Calculated properties

- PbSe (Pm-3m, no. 221): DFT-r2SCAN volume 26.7 Å3/atom; vs lab value: PbSe (Fm-3m): volume 28.45 Å³/atom (120 K, diffraction)
- Ba2BiPd4Sn3 (P-4m2, no. 115): DFT-HSE06 volume 25.1 Å3/atom
- BaSrZrTiO6 (F-43m), +3% uniaxial strain along [001]: PET-OMAD-S (machine-learned potential) volume 13.4 Å3/atom
- CoGaO6Sr (P-31c, no. 163): DFT-r2SCAN volume 13.0 Å3/atom
- Hf4Mo (Fmmm, no. 69): DFT-HSE06 volume 21.0 Å3/atom
- I2La2Pb (R-3m, no. 166), +0.5% biaxial strain in the (001) plane: PET-OMat-S+D3(BJ) (machine-learned potential) volume 39.6 Å3/atom
- C2CdN2 (P42/mnm, no. 136): MACE-MPA-0+D3(BJ) (machine-learned potential) volume 19.0 Å3/atom
- B4Fe3Mn (C2/m, no. 12): MACE-MPA-0 (machine-learned potential) volume 7.8 Å3/atom
- C4Nb2TaTi (P2/m, no. 10): PET-OMat-S (machine-learned potential) volume 11.1 Å3/atom
- AsBi3Sb2Y6 (C2, no. 5), -1.5% uniaxial strain along [100]: DFT-r2SCAN volume 29.6 Å3/atom
- C2H3InClN (P21/m, no. 11), at 0.5 GPa: r²SCAN+D3(BJ) volume 14.8 Å3/atom
- BNi2 (Immm, no. 71), at 4 GPa: PET-OMAD-S (machine-learned potential) volume 9.0 Å3/atom; vs lab value: BNi2 (I4/mcm) at ambient pressure: volume 8.82 Å³/atom (diffraction)
- As2C2F12N2Te4 (P21/c, no. 14), at 3 GPa: rVV10 volume 16.4 Å3/atom
- AlB2Ga2P5 (R3m, no. 160), -1% uniaxial strain along [0001]: DFT-r2SCAN volume 16.7 Å3/atom
- Br2CsNa (P4/nmm, no. 129), -0.75% biaxial strain in the (001) plane: PET-OMAD-S (machine-learned potential) volume 37.1 Å3/atom
- C6MoSi2Ta2W (Cm, no. 8), -1.2% biaxial strain in the (001) plane: SevenNet-l3i5 (machine-learned potential) volume 12.7 Å3/atom